DFT results

At the DFT (r2SCAN) level, a vanadium substitutional on Cr (site 2 of 4) in Cr<sub>8</sub>WTa<sub>3</sub> (P3m1) (1/24 substitution) shows a unit-cell parameter a of 4.854 angstrom, a c lattice constant of 7.961 angstrom, an avg. dopant–NN distance (6 neighbors) of 2.465 angstrom and a volume change per atom of 0.391 %.
At the DFT (r2SCAN) level, Cu<sub>6</sub>AgNi (Pm) shows a unit-cell parameter a of 4.418 angstrom, a b-axis lattice constant of 2.612 angstrom and a c lattice constant of 8.531 angstrom.
At the r2SCAN+D3(BJ) level, the N<sub>S</sub> defect (site 1 of 6) in MoTaS<sub>3</sub>Te (Pm) (1/12 substitution) shows a unit-cell parameter a of 5.716 angstrom, a b-axis lattice constant of 3.270 angstrom, a c lattice constant of 13.20 angstrom, an avg. dopant–NN distance (3 neighbors) of 1.997 angstrom and a volume change per atom of -1.121 %.
At the hybrid DFT (HSE06) level, ZnAc2O4 (I4/mmm) shows a unit-cell parameter a of 5.601 angstrom, a b-axis lattice constant of 5.600 angstrom, a c lattice constant of 13.23 angstrom, a ρ<sub>calc</sub> of 9.338 g/cm3, an average nearest-neighbor distance ⟨d<sub>NN</sub>⟩ of 2.223 angstrom and a mean interatomic distance between zinc and its 4 nearest neighbouring atoms of 1.980 angstrom.
According to hybrid DFT (HSE06), BaFe2F8 (C2) has a unit-cell parameter a of 13.94 angstrom, a b-axis lattice constant of 4.712 angstrom and a c lattice constant of 4.773 angstrom.
At the DFT (r2SCAN) level, SnGeSi<sub>4</sub> (I-4m2) shows a unit-cell parameter a of 3.995 angstrom and a c lattice constant of 17.08 angstrom.
According to DFT (r2SCAN), the Au<sub>Ag</sub> defect (site 1 of 2) in CuAg<sub>2</sub>AsS<sub>4</sub> (I-4) (1/8 substitution) has a unit-cell parameter a of 5.692 angstrom, a c lattice constant of 10.34 angstrom, an avg. dopant–NN distance (4 neighbors) of 2.499 angstrom and a volume change per atom of -0.232 %.
At the hybrid DFT (HSE06) level, BeNaP (P-6m2) shows a unit-cell parameter a of 3.656 angstrom, a c lattice constant of 4.484 angstrom, a ρ<sub>calc</sub> of 2.015 g/cm3, an average nearest-neighbor distance ⟨d<sub>NN</sub>⟩ of 2.433 angstrom and a shortest interatomic distance d<sub>min</sub> of 2.111 angstrom.
According to DFT (r2SCAN), Ga<sub>2</sub>ZnO<sub>4</sub> (Imma) has a unit-cell parameter a of 5.811 angstrom, a b-axis lattice constant of 5.934 angstrom and a c lattice constant of 8.328 angstrom.
At the DFT (r2SCAN) level, Ca2Mg6Y (P6/mmm) shows a unit-cell parameter a of 9.144 angstrom and a c lattice constant of 3.480 angstrom.
At the DFT (r2SCAN) level, the As<sub>Sb</sub> defect in Ba<sub>2</sub>SbTe<sub>5</sub> (I4mm) (1/4 substitution) shows a unit-cell parameter a of 8.302 angstrom, a c lattice constant of 8.823 angstrom, an avg. dopant–NN distance (5 neighbors) of 2.882 angstrom and a volume change per atom of -1.175 %.
At the DFT (r2SCAN) level, NiTaSi (R-3m) shows a unit-cell parameter a of 3.864 angstrom, a c lattice constant of 20.90 angstrom, a ρ<sub>calc</sub> of 9.873 g/cm3, an average nearest-neighbor distance ⟨d<sub>NN</sub>⟩ of 2.370 angstrom and a shortest interatomic distance d<sub>min</sub> of 2.323 angstrom.
According to DFT (r2SCAN), the Ga<sub>Fe</sub> defect in Fe<sub>2</sub>SrOS<sub>2</sub> (Pmmn) (Ga doping level: 25%) (remark: not the ground state) has a unit-cell parameter a of 3.805 angstrom, a b-axis lattice constant of 9.260 angstrom, a c lattice constant of 6.432 angstrom, an average distance from the dopant site to its nearest neighbor of 1.832 angstrom and a volume change per atom of -0.202 %.
According to r2SCAN+D3(BJ), SbSeI (Pnma) has a unit-cell parameter a of 8.836 angstrom, a b-axis lattice constant of 4.139 angstrom and a c lattice constant of 10.53 angstrom. When it is measured, a = 8.708, b = 4.131, c = 10.422 Å (on the paper's own axes).
At the DFT (r2SCAN) level, In<sub>2</sub>AgCuNi<sub>2</sub> (Amm2) shows a unit-cell parameter a of 4.236 angstrom, a b-axis lattice constant of 5.468 angstrom, a c lattice constant of 8.973 angstrom, a ρ<sub>calc</sub> of 8.284 g/cm3, an average nearest-neighbor distance ⟨d<sub>NN</sub>⟩ of 2.534 angstrom and a mean interatomic distance between indium and its 6 nearest neighbouring atoms of 2.646 angstrom.
According to DFT (r2SCAN), the P<sub>As</sub> defect in InPd<sub>7</sub>Sb<sub>2</sub>As<sub>2</sub> (C2/m) (1/8 substitution) has a unit-cell parameter a of 5.522 angstrom, a b-axis lattice constant of 5.523 angstrom, a c lattice constant of 15.40 angstrom, an avg. dopant–NN distance (5 neighbors) of 2.345 angstrom and a volume change per atom of -0.494 %.
According to r2SCAN+D3(BJ), the Zn<sub>S</sub> defect (site 2 of 3) in HfS<sub>3</sub> (P2<sub>1</sub>/m) (1/24 substitution) has a unit-cell parameter a of 5.132 angstrom, a b-axis lattice constant of 3.580 angstrom, a c lattice constant of 8.956 angstrom, an average distance from the dopant site to its nearest neighbor of 2.135 angstrom and a volume change per atom of 0.254 %.
At the DFT (r2SCAN) level, GaP (R-3m) shows a unit-cell parameter a of 3.839 angstrom, a c lattice constant of 19.10 angstrom, a ρ<sub>calc</sub> of 4.115 g/cm3, an average nearest-neighbor distance ⟨d<sub>NN</sub>⟩ of 2.287 angstrom and a shortest interatomic distance d<sub>min</sub> of 2.198 angstrom. When GaP (F-43m) is measured, the density is 4.13 g/cm³ (theoretical density).
At the DFT (r2SCAN) level, Bi<sub>3</sub>Pt<sub>2</sub>Te (P-3) shows a unit-cell parameter a of 8.149 angstrom and a c lattice constant of 5.644 angstrom.
At the DFT (r2SCAN) level, La2Sc2BiSb (I4mm) shows a unit-cell parameter a of 4.574 angstrom, a c lattice constant of 16.90 angstrom, a ρ<sub>calc</sub> of 6.559 g/cm3, an average nearest-neighbor distance ⟨d<sub>NN</sub>⟩ of 3.164 angstrom and a mean interatomic distance between scandium and its 12 nearest neighbouring atoms of 3.355 angstrom.
According to DFT (PBEsol), S substituting for O (4-fold site) in KNaGdTaO5 (P4/nmm) (1 in 20) has a unit-cell parameter a of 5.708 angstrom, a c lattice constant of 8.291 angstrom, an average distance from the dopant site to its nearest neighbor of 2.379 angstrom and a volume change per atom of 3.317 %.
According to DFT (r2SCAN), the Te<sub>As</sub> defect (next to 1 Ga and 3 In) in ordered In<sub>0.5</sub>Ga<sub>0.25</sub>Al<sub>0.25</sub>As (Pm) (1/16 substitution) has a unit-cell parameter a of 6.909 angstrom, a b-axis lattice constant of 4.166 angstrom, a c lattice constant of 7.257 angstrom, an avg. dopant–NN distance (4 neighbors) of 2.813 angstrom and a volume change per atom of 2.084 %.
According to DFT (r2SCAN), ordered Ga<sub>0.25</sub>Al<sub>0.75</sub>N (Cc) has a unit-cell parameter a of 10.78 angstrom, a b-axis lattice constant of 6.224 angstrom and a c lattice constant of 5.392 angstrom.
According to DFT (PBEsol), the Ga<sub>Si</sub> defect in CoFeSi (Pnma) (Ga doping level: 12.5%) has a unit-cell parameter a of 4.813 angstrom, a b-axis lattice constant of 3.757 angstrom, a c lattice constant of 7.065 angstrom, an avg. dopant–NN distance (10 neighbors) of 2.456 angstrom and a volume change per atom of 1.630 %.